Simulation summary

compound, space group, case, theory, remark, result, measured
ordered InTe0.5Se0.5, "R3m, #160", "As_{Se} center, 1 in 7", r²SCAN+D3(BJ), -, calculated max. energy gap near EF 0.306 eV; calculated energy gap between occupied and unoccupied states 0.000 eV, -
RbLi2Au3, P-3m1, -, GGA-PBEsol, doubtful: it includes the strain energy of another functional's geometry, mixing energy relative to RbAu and LiAu in the Pm-3m structure 74.45 meV atom⁻¹, -
alpha-Si3N4, P31c, "S substituting for N (site 4 of 4), 1 in 16", PBE+D3(BJ), doubtful: it includes the strain energy of another functional's geometry, substitution energy E_sub 4.52 eV, -
Tl3SbS3, "R3m, #160", "P_{S} center, 1 in 12", r²SCAN+rVV10, -, net magnetic moment of the simulation cell (spin only) 1 μB; maximum atom-resolved spin moment 0.332 μB, -
ordered PdGe0.5Si0.5, "P21/m, #11", -, GGA-PBEsol, -, V/N 15.2 A^3/atom, -
ordered Ge0.5Si0.5C, "P3m1, #156", "C_{Si}^{×} center (site 2 of 2), 32-atom cell", GGA-PBEsol, -, average outward displacement of the defect's nearest neighbors -0.190 Å; maximum host-atom displacement 0.220 Å, -
BaSrZrRuO6, "F-43m, #216", -, LAK, -, DOS within ~0.4 eV of EF 0.231 states/eV per atom; spin polarization P close to the Fermi level -99.85 %; maximum atom-resolved spin moment 1.502 μB, -
CuPt-ordered Ga0.5Al0.5As, "R3m, #160", "(11-20) slab, 12.0 Å film", BLYP, -, electron affinity 3.68 eV, -
Sc2GeHfO7, Cm, "(010) surface, 4.4 Å film", r²SCAN, -, avg. NN distance rNN 1.872 Å; vertical distance between the film's topmost and bottommost nuclei 3.311 Å; closest atom–atom distance 1.724 Å, -
orthorhombic MgSiN2, Pna21, "B substituting for Si, 12.5% B", GGA-PBEsol, -, net magnetic moment of the simulation cell (spin only) 0.978 μB; maximum atom-resolved spin moment 0.172 μB, -
ordered Al0.25Ga0.75P, "P-43m, #215", -, GGA-PBE, -, highest Gamma-point phonon wavenumber of the calculated cell 417.4 cm⁻¹; mixing energy relative to AlP and GaP in the F-43m structure 2.359 meV atom⁻¹, -
HInO2, "Pmn21, #31", -, SevenNet-0+D3(BJ) (machine-learned potential), -, V/N 10.2 A^3/atom, volume 9.80 Å³/atom (diffraction)
ordered Mg0.2Cd0.2Zn0.6S, "R3m, #160", -, revPBE+D3(BJ), -, calculated band gap 2.07 eV, -
CoNiSi4, "Pmmn, #59", -, GGA-PBE, -, DOS within ~0.4 eV of EF 0.202 states/eV per atom, -
ordered Sn0.1Ge0.1Si0.8, "R3m, #160", "Ga_{Sn} center, 1 in 4", GGA-PBEsol, "doubtful: the moment doesn't fit the electron count, so bands are partly filled on this k-mesh", net magnetic moment of the simulation cell (spin only) 0.555 μB; maximum atom-resolved spin moment 0.035 μB, -
Sr2Hf2Pb2As, Cc, -, AM05, -, formation energy from the elements -0.45 eV/atom, -
ordered In0.5Ga0.5Se, "P3m1, #156", "Zn_{Ga} center (site 1 of 2), 1 in 8", optB88-vdW, doubtful: it includes the strain energy of another functional's geometry, substitution energy E_sub 0.55 eV, -
SiO2, Cc, -, non-SCC DFTB (tight binding), -, V/N 14.3 A^3/atom, volume 14.74 Å³/atom (diffraction)
ordered ZnS0.5Se0.5, "R3m, #160", "As_{S} center, 1 in 7", GGA-PBEsol, "doubtful: the moment doesn't fit the electron count, so bands are partly filled on this k-mesh", calculated max. energy gap near EF 1.305 eV; calculated energy gap between occupied and unoccupied states 0.000 eV, -
NiPt, "P-6m2, #187", "(11-20) slab, 9.5 Å film", GGA-PBE, -, calculated band gap 0.00 eV, "bulk Pt0.5Ni0.5 (alloy, disordered fcc, Fm-3m): band gap 0 eV (a metal, no gap)"
B2 MgPd, -, "(110) slab, 9.0 Å film", GGA-PBE, -, avg. NN distance rNN 2.718 Å; vertical distance between the film's topmost and bottommost nuclei 6.958 Å; closest atom–atom distance 2.673 Å, -
inverse perovskite Ca3PbO, -, "P_{O} center, 1 in 7", r²SCAN, -, substitution energy E_sub 5.12 eV, -
CsGeBr2Cl, "Cm, #8", "(010) slab, 8.0 Å film", r²SCAN, -, avg. NN distance rNN 2.669 Å; vertical distance between the film's topmost and bottommost nuclei 7.280 Å; closest atom–atom distance 2.336 Å, -
Rb4Pd3Ni3S8, "C2, #5", "Ga_{Ni} center (site 3 of 3), 1 in 6", GGA-PBE, doubtful, calculated max. energy gap near EF 0.628 eV, -